{"formula": "trigonal CdHgS2", "sg": "P3m1", "case": "under biaxial strain of -3.6% in the (10-10) plane, other dimensions fixed", "xc": "HSE06@PBE", "theoretical band gap [eV]": 1.26}
{"formula": "HfZr2S5Se", "sg": "P3m1", "xc": "HSE06", "theoretical band gap [eV]": 1.04}
{"formula": "rhombohedral calcium cyanamide", "sg": "R-3m", "case": "biaxially strained by +0.5% in the (0001) plane", "xc": "PBE0@PBE", "theoretical band gap [eV]": 5.55}
{"formula": "O3-NaNiO2", "sg": "R-3m", "xc": "PBEsol", "theoretical band gap [eV]": 0.00}
{"formula": "trigonal Ga2TeSe", "sg": "P3m1", "case": "under biaxial strain of +1.6% in the (0001) plane, other dimensions fixed", "xc": "HSE06@PBE", "theoretical band gap [eV]": 0.67, "observed": "GaTe0.5Se0.5 (alloy, monoclinic, C2/m): band gap 1.8 eV (nanostructure, photoluminescence)"}
{"formula": "orthorhombic TaWSi4", "sg": "Cmmm", "case": "in the VWSi4 lattice", "xc": "PBEsol", "theoretical band gap [eV]": 0.00}
{"formula": "hexagonal NaLiBa2As2", "sg": "P-62m", "case": "biaxially strained by +1.5% in the (10-10) plane", "xc": "HSE06@PBE", "theoretical band gap [eV]": 1.44}
{"formula": "orthorhombic GeBi2Se2Te2", "sg": "Pmm2", "xc": "HSE06", "remark": "doubtful: the step to a band edge, which was taken from another method's bands, may not hold here", "theoretical band gap [eV]": 0.54}